DFT results

rhombohedral BeHg$_3$S$_2$Te$_2$ (R3m) was studied in DFT (r2SCAN), where its atomic volume equals 27.3 A^3/atom. In the lab, SiO2 (P3221) shows a volume of 12.57 Å³/atom (diffraction). β-cristobalite SiO$_2$ (I$\bar{4}$2d) was studied in DFT (PBEsol), where its atomic volume equals 15.3 A^3/atom. Within DFT (PBEsol), PbHgS2 (C2/m) is found to have an electronic DOS in a window of about ±0.2 eV centered on the Fermi energy of 0.104 states/eV per atom. trigonal SrTeWO$_6$ (P3) (on the lattice of BaTeWO6) was studied in hybrid DFT (HSE06), where its computed smallest valence-to-conduction band gap at the same k-point equals 4.299 eV. Within r2SCAN+D3(BJ), triclinic C$_2$H$_7$N$_3$S$_2$ (P$\bar{1}$) is found to have an atomic volume of 9.6 A^3/atom. monoclinic LaZnSn$_2$ (P2$_1$/m) was studied in DFT (PBEsol), where its atomic volume equals 25.3 A^3/atom. tetragonal YZnSn$_2$ (P4/nmm) (+3.6% uniaxial strain along [100]) was studied in DFT (PBEsol), where its electronic DOS in a window of about ±0.2 eV centered on the Fermi energy equals 0.412 states/eV per atom, its strain-induced change in total energy equals 7.910 meV per atom and its uniaxial stress (+ tensile, − compressive) equals 3.089 GPa. rhombohedral ordered Mg$_{0.4}$Zn$_{0.6}$S$_{0.2}$Se$_{0.8}$ (R3m) (+3% biaxial strain in the (10-10) plane) was studied in DFT (r2SCAN), where its average electron effective mass equals 0.17 m₀.